Calculated properties

Formula  Symmetry  System  Theory  Remark  Result  measured
V2Ti2O7  Fd-3m  -  N12  -  net magnetization 0.36 μB per atom  -
orthorhombic CdGa3  Cmmm, #65  uniaxially strained by +2% along [010]  DFT (r2SCAN)  -  DOS within ~0.2 eV of EF 0.336 states/eV per atom; Fermi-surface average of vF 12.38 10⁵ m/s; uniaxial stress (tension positive) 0.328 GPa  -
orthorhombic ordered Sn0.5Si0.5C  Pmm2, #25  -  vdW-DF  -  DOS within ~0.2 eV of EF 0.314 states/eV per atom; Fermi-surface average of vF 6.226 10⁵ m/s  -
monoclinic In4AlN3As2  Cm, #8  uniaxially strained by +2% along [010]  DFT (r2SCAN)  -  lattice parameter a 12.40 Å; b 3.791 Å; lattice parameter c 9.336 Å; volumetric mass density 6.054 g/cm³; nearest-neighbor distance averaged over all atoms 2.177 Å; shortest Al nearest-neighbour distance 1.872 Å  -
tetragonal MoMnIr2  P4/mmm, #123  -  DFT (PBEsol)  -  formation enthalpy -0.27 eV per atom  -
alpha′-CoFe  -  -  DFT (LDA)  doubtful: it includes the strain energy of another functional's geometry  formation enthalpy 0.06 eV per atom  -
cubic TaRuPd4  F-43m, #216  -  DFT (PBEsol)  -  net magnetization 0.14 μB per atom  -
Y6WS12  R-3  -1.6% biaxial strain in the (0001) plane  DFT (r2SCAN)  -  mh* (harmonic average over directions) 0.649 m0; elastic strain energy 5.018 meV/atom; mean biaxial stress (tension positive) -2.126 GPa  -
trigonal Co2Mg3  P-3m1, #164  lattice fixed to that of Co2In3  WC  -  net magnetization 0.40 μB per atom  -
rhombohedral LiNCO  R3m, #160  -  GW (G₀W₀@PBE)  -  computed minimum direct band gap 7.909 eV  -
tetragonal ScCu2Zn  P4/mmm, #123  P4/mmm-ordered, unlike-pair fraction 33%  PET-OMAD-S (machine-learned potential)  -  energy difference ΔE with respect to the Fm-3m ordered configuration 89.88 meV/atom  -
cubic Cs2SiH6  Fm-3m, #225  uniaxially strained by +1% along [001]  GAM  -  computed VBM–CBM gap 2.09 eV  -
tetragonal CSi7  P-4m2, #115  +3% strain along the [110] axis, no transverse cell relaxation  MEAM (force field)  -  elastic strain energy 8.594 meV/atom; uniaxial stress (tension positive) 5.152 GPa  -
cubic double perovskite barium zinc tungstate  -  -  PBEsol+U  -  volume 13.3 A^3/atom  volume = 13.37 Å³/atom (diffraction)
orthorhombic bismuth selenide  Pnma, #62  -1.5% equibiaxial strain in (001)  DFT (PBEsol)  -  electron band mass 0.22 m0  unstrained Bi2Se3 (trigonal, R-3m): electron mass = 0.15 m_e (density-of-states)
33R-silicon carbide  -  under 8 GPa  DFT (r2SCAN)  -  electron band mass 0.46 m0  SiC (phase not stated) at ambient pressure: electron mass = 0.6 m_e (mean value)